compound	space group	case	experiment	theory	remark	calculated energy gap [eV]
SrSnO3	Pm-3m	at 10 GPa	SrSnO3 (orthorhombic perovskite, Pnma) at ambient pressure: band gap = 4.27 eV (indirect)	DFT (PBE)	-	2.20
Sc₂InN₃	Immm, No. 71	-	-	DFT-LDA	-	1.00
ordered CdSe₀.₅Te₀.₅	P3m1, No. 156	-	-	r2SCAN meta-GGA	-	0.65
Pb₄Bi₂O₉	P3̄m1, No. 164	in the unit cell of Pb₄Nb₂O₉	-	DFT (PBE)	-	0.00
cubic K₂SnBr₆	-	biaxially strained by -1% in the (110) plane	-	DFT (PBE)	-	1.18
WCo₃	Pmmm, No. 47	spin-unpolarized	-	r2SCAN meta-GGA	-	0.00
Nb6BiSb	Pm-3	+3% shear strain between [001] and [110]	-	r2SCAN meta-GGA	-	0.00
PtNiGe₂	Pmc2₁, No. 26	-2.4% biaxial strain in (001), no Poisson relaxation	-	DFT (PBE)	-	0.00
CrO	P42/mmc	+1.6% biaxial strain in the (001) plane, other dimensions held	-	SCAN	-	1.69
WMo3S8	P-6m2	+0.75% uniaxial strain along [11-20]	-	HSE06@PBE	-	1.25
Hf₂ZrGeO₈	Pmm2, No. 25	-	-	HSEsol	-	2.43
HfSiO₄	Cmmm, No. 65	-	HfSiO4 (amorphous): band gap = 6.0 eV	HSE06 hybrid DFT	-	3.44
TiAl₃	Cmmm, No. 65	-	TiAl3 (phase not stated): band gap = 0 eV (metallic, no gap)	DFT-LDA	-	0.00
Nb3TaC4	R-3m	-	-	DFT (PBE)	-	0.00
Ga₂CS	R3̄m, No. 166	-	-	RPBE	-	0.00
NaI	Fm-3m	-	optical gap = 5.6 eV (lowest absorption peak)	HSE06@PBE	-	4.64
TlGeI3	P21/m	-	-	DFT (PBEsol)	-	1.66
Hg2NaAlAs2	Ibam	-	-	PBE+D3	-	0.00
orthorhombic PdS2	Pbca	-	band gap = 0.7 eV	r2SCAN+rVV10	doubtful: so small a gap may close between the k-points	0.06
MgSc2ZrO6	P21/c	-	-	HSE06 hybrid DFT	-	5.50
ScAlN2	Pna21	-2.25% biaxial strain in the (100) plane, other dimensions held	-	HSE06 hybrid DFT	-	3.58
AgLi₂CuS₂	P6̄m2, No. 187	at 12 GPa	-	DFT (PBEsol)	-	0.00
CdInGaS₄	P222, No. 16	in the unit cell of CdInGaSe₄	unstrained CdInGaS4 (phase not stated): band gap = 2.58 eV (single crystal, 20 K, indirect, optical absorption edge)	HSE06 hybrid DFT	-	2.15
ordered Ga₀.₅Al₀.₅As₀.₂₅P₀.₇₅	Fmm2, No. 42	-	-	HSE06@PBE	-	2.16
arsenopyrite (FeAsS)	-	shear strain of +6.75% between the [100] and [010] directions	unstrained FeAsS (P21/c): band gap = 0.78 eV	WC	-	0.66
CdGa₂Se₄	Aem2, No. 39	-	CdGa2Se4 (I-4): band gap = 2.43 eV (single crystal, photoelectric measurements)	HSE06@PBE	-	1.79
Hf₃GeO₈	P4̄3m, No. 215	biaxially strained by +2% in the (111) plane	-	HSE06@PBE	-	6.13
NaInTe₂	I4/mcm, No. 140	-	-	r2SCAN meta-GGA	-	0.92
Mg₅ZnO₆	P31m, No. 157	at 10 GPa	-	optB88-vdW	-	2.39
In2SbAs	P-4m2	at 2 GPa	InAs0.50Sb0.50 (alloy, zinc blende, F-43m): band gap = 0.11 eV (film, 5 K, magneto-infrared transmission)	WC	-	0.00
ordered Hf₀.₅Ti₀.₅O₂	P2₁/m, No. 11	-	Hf0.5Ti0.5O2 (orthorhombic, Pbcn): optical gap = 3.42 eV (nanostructure, nanocrystalline sputtered film, allowed indirect transition, optical transmission)	DFT-LDA	-	2.83
ordered W₀.₅Mo₀.₅S₁.₅Se₀.₅	P3m1, No. 156	-	-	GLLB-SC	-	1.02